* KGaBr₃ (space group No. 11): r2SCAN+rVV10 cell volume per atom 36.4 A^3/atom
* KNbPSe₅ (space group No. 12): r2SCAN+rVV10 cell volume per atom 27.8 A^3/atom
* Sr₂CaTi₃O₉ (space group No. 1): r2SCAN cell volume per atom 11.7 A^3/atom
* Ti3CrCo2 (space group P4/mmm): r2SCAN cell volume per atom 13.6 A^3/atom
* Ni₂Pd₅Al (space group No. 55): r2SCAN cell volume per atom 13.8 A^3/atom
* YPt2Al3 (space group P6/mmm): r2SCAN cell volume per atom 17.6 A^3/atom
* RbMnAlTe₃ (space group No. 63): r2SCAN+rVV10 cell volume per atom 32.5 A^3/atom
* Na₃Li₂AtO₆ (space group No. 12): r2SCAN cell volume per atom 11.2 A^3/atom
* C₁₂H₁₆F₆N₂O₄V₂ (space group No. 2): r2SCAN+rVV10 cell volume per atom 9.2 A^3/atom [experiment: volume = 9.29 Å³/atom (93 K, diffraction)]
* KBaMnH6 (space group F-43m): r2SCAN cell volume per atom 14.0 A^3/atom
* Ca₂ZnIn₈ (space group No. 123): r2SCAN cell volume per atom 25.2 A^3/atom
* AuInAl (space group No. 129): r2SCAN cell volume per atom 20.6 A^3/atom
* CsCuMnSe₃ (space group No. 11): r2SCAN+rVV10 cell volume per atom 25.2 A^3/atom
* Cs₂EuTa₆Cl₁₈ (space group No. 148): r2SCAN+rVV10 cell volume per atom 24.7 A^3/atom
* Fe₂Ni₂Ir (space group No. 12): r2SCAN cell volume per atom 12.1 A^3/atom
* Ca₂Al₃Sn (space group No. 166): r2SCAN cell volume per atom 22.6 A^3/atom
* YMg₁₁Rh (space group No. 12): r2SCAN cell volume per atom 21.9 A^3/atom
* La₃In₅ (space group No. 63): r2SCAN cell volume per atom 29.6 A^3/atom
* V2CSe2 (space group R-3m): r2SCAN+rVV10 cell volume per atom 15.1 A^3/atom
* Mn₅Pd₆Ga (space group No. 71): r2SCAN cell volume per atom 14.7 A^3/atom
* Rb₃CeF₆ (space group No. 225): r2SCAN+U cell volume per atom 23.7 A^3/atom
* LiLaSnTe₃ (space group No. 11): r2SCAN+rVV10 cell volume per atom 31.7 A^3/atom
* Zr₂TiN (space group No. 71): r2SCAN cell volume per atom 16.9 A^3/atom
* Cu3(PO4)2·H2O (space group C2/c): r2SCAN cell volume per atom 10.2 A^3/atom [experiment: volume = 10.33 Å³/atom (diffraction)]